According to HSE, LuPb$_{2}$ (I4/mmm) has a calculated energy gap of 0.00 eV.
At the HSE level, a (11$\bar{2}$0)-oriented surface of AlPt$_{2}$SiZn$_{4}$ (P$\bar{6}$m2) (film 8.4 angstroms in thickness) (remark: doubtful: it includes the strain energy of another functional's geometry) shows a surface energy σ of 1.29 J m-2.
According to PET-OMat-S (machine-learned potential), a (110)-oriented surface of CoMnRhZn (F$\bar{4}$3m) (film 8.2 angstroms in thickness) has a surface energy σ of 1.74 J m-2.
According to GGA-PBEsol, Cs$_{2}$H$_{4}$Pd (P4$_{2}$/mnm) has an elastic modulus C$_{44}$ of 3.96 GPa, a Poisson's ratio (Hill) of 0.327, a longitudinal wave speed c$_{L}$ in a polycrystal of 2.282 km s⁻¹, an isotropic aggregate V$_{S}$ of 1.158 km s⁻¹ and a Debye characteristic temperature from elastic data of 135.5 K.
According to r²SCAN+SOC, a (010)-oriented surface of ordered Cd$_{0.5}$Zn$_{0.5}$O (Cmc2$_{1}$) (film 19.0 angstroms in thickness) (remark: doubtful: it includes the strain energy of another functional's geometry) has a surface energy σ of 1.24 J m-2.
According to SOGGA11, Co$_{2}$Ta$_{3}$V (Fmm2) has a density of states within about 0.4 eV of the Fermi energy of 1.119 states/eV per atom and a mixing energy relative to Ta$_{2}$Co and V$_{2}$Co in the I4/mcm structure of 19.84 meV atom⁻¹.
According to HISS, the (010) surface of Sc3RhCo2Ge3 (Amm2) (16.6 Å film) has a WF of 3.46 eV.
According to r²SCAN, the (0001) surface of ZrZn3 (P63/mmc) (6.5 Å film) (remark: doubtful) has a density of states within about 0.2 eV of the Fermi energy of 0.570 states/eV per atom.
At the r²SCAN level, the neutral Au vacancy (VAu) in A15 AuNb$_{3}$ (32 atoms/cell) (remark: doubtful: the average over energy may be far from the value at the Fermi level itself, and can even change the other way) shows a density of states within about 0.4 eV of the Fermi energy of 1.118 states/eV per atom.
According to SevenNet-l3i5 (machine-learned potential), BaSrBi4O12 (C2/m) has a volume of 17.5 Å³ per atom.
According to vdW-DF3-opt1, As$_{2}$SbSe$_{6}$ (C2/c) has a density of states within about 0.4 eV of the Fermi energy of 0.306 states/eV per atom.
At the AM05 level, a Cu atom occupying a Mg lattice site (CuMg) in Ag$_{3}$AuMg (C2/c) (1 out of 6) shows a density of states within about 0.4 eV of the Fermi energy of 0.265 states/eV per atom.
According to r²SCAN, a neutral Zn-on-Mg antisite defect (ZnMg) in CdMgO$_{3}$Zn (P$\bar{4}$m2) (48-atom cell, chemical potentials of the pure elements) has an E$_{form}$ of 2.44 eV.
At the HSE level, cinnabar (HgS) (P3221) shows a calculated widest DOS gap near the Fermi level E$_{F}$ of 2.289 eV and a calculated energy gap between occupied and unoccupied states of 2.289 eV. Experimentally, HgS (P3221) has a band gap of 2.0 eV.
According to r²SCAN, the (100) surface of Be2Y2SiO7 (P-421m) (10.9 Å film) has a surface energy σ of 1.44 J m-2.
At the GGA-PBEsol level, a (010)-oriented surface of O$_{3}$VZn (Cmcm) (film 15.2 angstroms in thickness) shows an electron affinity (EA) of 4.67 eV.